[r2SCAN+D4] tetragonal WSI4 (I4): V/N = 37.8 Å³/atom
[DFT (r2SCAN)] trigonal Bi2O3 (P-3m1): magnetic moment per atom = 0.00 μB/atom
[DFT (r2SCAN)] half-Heusler VRuSb (F-43m) (remark: without LO-TO splitting): ω_max(Γ) = 239 1/cm
[r2SCAN+rVV10] orthorhombic SrAuP (Pnma): V/N = 25.4 Å³/atom
[r2SCAN+rVV10, averaged at 300 K] rhombohedral In2TeSe2 (R3m): avg. m_h* = 1.006 m₀
[optB86b-vdW] rhombohedral InSnCl3 (R-3): computed electronic band gap = 2.65 eV
[r2SCAN+rVV10] K2OsNCl5 (Pnma): ρ = 3.57 g/cm³, energy above the convex hull of competing phases = 80 meV atom⁻¹, crystal binding energy relative to isolated atoms = 3.71 eV/atom
[DFT (r2SCAN)] RhBe3Zn2 (R-3m): enthalpy of formation = -0.26 eV/atom
[r2SCAN+rVV10] triclinic AgAu(SeO4)2 (P1): enthalpy of formation = -0.49 eV/atom
[DFT (r2SCAN)] cubic FeTi2S4 (Fd-3m): ρ = 3.61 g/cm³, energy above the convex hull of competing phases = 39 meV atom⁻¹, crystal binding energy relative to isolated atoms = 4.99 eV/atom, D(E_F) = 0.74 per eV per atom; vs observed: FeTi2S4 (heideite, C2/m): density 3.95 g/cm³
[hybrid DFT (HSE06)] cubic In4SnSe4 (Pa-3): computed smallest direct band-gap energy E_g,dir = 1.72 eV; vs observed: band gap 1.6 eV (powder, diffuse reflectance UV-visible spectroscopy)
[DFT (r2SCAN)] Sr3GeNb2O10 (Cmcm): magnetic moment per atom = 0.00 μB/atom
[DFT (r2SCAN)] monoclinic LiInW2O8 (C2/c): ρ = 7.41 g/cm³, energy above the convex hull of competing phases = -37 meV atom⁻¹, crystal binding energy relative to isolated atoms = 5.84 eV/atom; vs observed: density 7.42 g/cm³ (X-ray density, X-ray diffraction)
[DFT (r2SCAN)] tetragonal CdInGaSe4 (I-4): computed smallest direct band-gap energy E_g,dir = 1.34 eV
[r2SCAN, of the electrons alone, at long wavelengths] cubic Na4Si3B3O12Cl (P-43n): birefringence δ = 0.000, refractive index = 1.535
[r2SCAN+rVV10] orthorhombic Cs3AgAuI5 (Pnma): V/N = 43.7 Å³/atom